DFT results

Within r2SCAN, yttrium hafnium nitride (YHfN) (No. 187) is found to have a modulus of elasticity in shear of 77 GPa and a Young modulus of 191 GPa.
Within r2SCAN, intermetallic LaFeAl4 (No. 51) is found to have a modulus of elasticity in shear of 58 GPa and a Young modulus of 141 GPa.
zirconium selenide (Zr5Se8) (No. 8) was studied in r²SCAN+rVV10, where its modulus of elasticity in shear equals 27 GPa and its Young modulus equals 68 GPa.
tetragonal chalcocite (Cu2S) (temperature: 600, bands: hse06, carriers: electrons, doping: 19) was studied in r²SCAN's bands fitted to HSE06's (with spin-orbit coupling), where its bandgap of the input band structure (HSE06 with SOC) equals 1.73 eV.
Within r2SCAN, intermetallic Au2HfIn (No. 225) is found to have an incompressibility of 145 GPa.
defect chalcopyrite HgIn2Se4 was studied in HSE06, where its calculated direct band gap equals 1.45 eV and its calculated Eg^SOC equals 1.31 eV. In experiments on it, the band gap is 1.58 eV (experimental column of Table 2).
nickel zinc boride (Ni3ZnB2) (No. 12) (gap: HSE06) was studied in Meep, on r²SCAN, where its mask's best-focus shift between two pitches equals 7.0 nm and its contrast for dense lines and spaces on the mask equals 94.8 %.
Within HSE06, titanium vanadium oxide (Ti2VO5) (No. 15) is found to have a ΔHf of -3.05 eV atom⁻¹.